Benchmark for C18H12O14Y2 (P-1)

### Volume
| source | value | notes |
|---|---|---|
| r²SCAN+rVV10 | 10.65 Å³/atom | calculated |
| measured | 10.93 Å³/atom | 293 K, diffraction |